First-principles data

Compound; Space group; Case; Method; Calculated energy gap [eV]; measured
Ga2GeTe; #122; -; LAK; 0.95; -
InGaSb2; Pmm2; -; HSE06; 0.00; Ga0.5In0.5Sb (alloy, F-43m): band gap = 0.43 eV
Sr2PdTeO6; #12; -; LDA; 1.42; -
BeCdGe2As4; #82; -; rMGGAC; 1.21; -
cadmium zirconium oxide Cd2Zr3O8; #12; -1.6% uniaxial deformation along [001]; LDA; 3.13; -
beryllium zinc telluride BeZnTe2; #122; -; HSE06; 2.78; -
ordered Sn0.25Ge0.75; #166; +3% uniaxial deformation along [11-20]; PBEsol; 0.00; -
rubidium beryllium chloride RbBeCl3; #36; -; evGW@r²SCAN; 8.97; -
BaSrAsI; #160; +1.6% (11-20) biaxial strain; HSE06; 2.07; -
Lu2C3N6; #167; -; HSE06; 5.43; -
BaSrBi2O2Te3; #8; lattice fixed to that of BaSrBi2O2Se3; HSE06; 1.24; -
RbSr3ZnPAs2; Pmm2; -; r2SCAN; 0.00; -
PdSbSe; #31; -; LAK; 0.00; PdSbSe (phase not stated): band gap = 0 eV (a metal, no gap)
AlB2-type ScB2; -; +3% uniaxial deformation along [0001]; HSE06; 0.00; unstrained ScB2 (P6/mmm): band gap = 0 eV (a metal, no gap)
beryllium cadmium telluride BeCd3Te4; #8; -; HSE06; 1.88; -
Y6In3PN2; #12; lattice fixed to that of Sc6In3PN2; vdW-DF2; 0.00; -
titanium aluminum indium nitride Ti6Al2InN3; #12; -; SG4; 0.00; -
Ti4AuCu; P4/mmm; on the lattice of Ti4NiCu; WC; 0.00; -
ordered Hg0.5Zn0.5Se; #160; -; HSE06; 0.59; -
SrAlB2O6; #148; lattice fixed to that of SrInB2O6; HSE06; 0.00; -
GaAl3N2P2; P3m1; +3% biaxial strain in the (0001) plane; HSE12s; 0.33; -
Be2Si2P3Sb; #5; -; HSE06; 1.37; -
SbOF; #166; -; HSE06; 4.62; -
potassium lanthanum bismuth selenide K2LaBiSe4; #10; -; HSE06; 2.41; -
TaNO; #12; -; vdW-DF-cx; 2.22; band gap = 2.03 eV (powder, optical)
Hf3Fe2Ni; P4/mmm; +3% uniaxial strain along [100]; HSE06; 0.00; -
Sr2ZnO2Br2; C2/m; on the lattice of Sr2ZnO2I2; HSE06; 4.70; -
Nb4W; I4/m; -; rev-vdW-DF2; 0.00; -
YRu2GeP; #107; -; vdW-DF3-opt2; 0.00; -
Ag-Cu-In-Sn compound Ag2Cu2InSn; #107; -; HSE06; 0.00; -
wurtzite-stannite Cu2HgGeS4; #31; -; HISS; 1.84; band gap = 1.6 eV (high-temperature orthorhombic)
barium gold oxide Ba2AuO4; #139; -; HSE06; 0.00; -